Simulation summary

Q: What does r²SCAN give for CaAg<sub>2</sub>Ge<sub>2</sub> (No. 139) (-1% axial strain in the [110] direction)?
A: The atomic volume is 20.3 Å³/atom.
In the lab, unstrained CaAg2Ge2 (I4/mmm) shows a volume of 20.49 Å³/atom (diffraction).

Task: estimate the AM05 result for InGa<sub>2</sub>SbN<sub>4</sub> (No. 160).
Answer: atomic volume 13.8 Å³/atom

Q: What does PBEsol give for ordered TiIn<sub>0.2</sub>Al<sub>0.8</sub> (No. 123)?
A: The atomic volume is 16.3 Å³/atom.

Task: estimate the PBEsol result for Hg4ZnS5 (I-4m2) (+0.5% uniaxial strain along [100]).
Answer: atomic volume 24.0 Å³/atom

Task: estimate the r2SCAN+D3(BJ) result for BiSI (No. 11).
Answer: atomic volume 34.9 Å³/atom
Experiment gives BiSI (Pnma) a volume of 29.62 Å³/atom (diffraction).

Task: estimate the HSE06 result for Mg<sub>2</sub>Sc<sub>2</sub>Ni (No. 69) (remark: doubtful: the k-mesh, or the interpolation on it, may be too coarse).
Answer: atomic volume 20.4 Å³/atom

Q: What does HSE06 give for EuLaZn<sub>3</sub>In (No. 156)?
A: The atomic volume is 25.8 Å³/atom.

Q: What does PET-OMat-S (machine-learned potential) give for MnFe<sub>2</sub> (No. 63) ((100)-plane biaxial strain: +1.2%)?
A: The atomic volume is 10.4 Å³/atom.

Task: estimate the PET-OMAD-S (machine-learned potential) result for Cu<sub>4</sub>As (No. 87) (-1.2% axial strain in the [110] direction).
Answer: atomic volume 12.3 Å³/atom

Q: What does rVV10 give for Mo<sub>2</sub>MnS<sub>2</sub>Se<sub>4</sub> (No. 156) (remark: not the ground state)?
A: The atomic volume is 20.3 Å³/atom.

Q: What does r²SCAN give for YGaO2Se (P4mm)?
A: The atomic volume is 16.3 Å³/atom.

Task: estimate the LDA result for CSe2 (Pa-3).
Answer: atomic volume 25.8 Å³/atom

Q: What does MACE-MPA-0 (machine-learned potential) give for CaAg4Zn2 (I4/mmm)?
A: The atomic volume is 19.1 Å³/atom.

Task: estimate the rigid-ion Morse (force field) result for Mg5ZnO6 (P4/mmm) (at 3 GPa).
Answer: atomic volume 9.3 Å³/atom

Task: estimate the r²SCAN result for Mg<sub>2</sub>Cd<sub>5</sub>Te<sub>7</sub> (No. 44).
Answer: atomic volume 34.8 Å³/atom

Q: What does PBEsol give for niggliite (PtSn)?
A: The atomic volume is 20.0 Å³/atom.
When PtSn (P63/mmc) is measured, the volume is 19.81 Å³/atom (diffraction).

Task: estimate the PBEsol result for AuAg<sub>2</sub>In (No. 123).
Answer: atomic volume 17.8 Å³/atom

Task: estimate the r2SCAN+SOC result for AgTlGeCl<sub>6</sub> (No. 149).
Answer: atomic volume 28.9 Å³/atom

Task: estimate the r2SCAN+D3(BJ)-ATM result for MoSi<sub>3</sub>C<sub>4</sub> (No. 8).
Answer: atomic volume 11.0 Å³/atom

Task: estimate the PET-MAD-S 1.6 (machine-learned potential) result for ordered Sr<sub>0.5</sub>Ca<sub>0.5</sub>Cl (No. 166) (remark: doubtful: it relaxed to a cell whose proportions differ from the given one's by over 8%).
Answer: atomic volume 36.3 Å³/atom

Q: What does LDA give for InAlTe<sub>3</sub> (No. 161)?
A: The atomic volume is 28.3 Å³/atom.

Q: What does PBEsol give for Mo<sub>3</sub>Rh<sub>5</sub> (No. 38)?
A: The atomic volume is 14.0 Å³/atom.

Task: estimate the AM05 result for CrB-type VB.
Answer: atomic volume 8.9 Å³/atom
Measurements on VB (Cmcm) find a volume of 9.16 Å³/atom (295 K, diffraction).

Q: What does SCAN give for Sc<sub>2</sub>GaAlN<sub>4</sub> (No. 82)?
A: The atomic volume is 12.6 Å³/atom.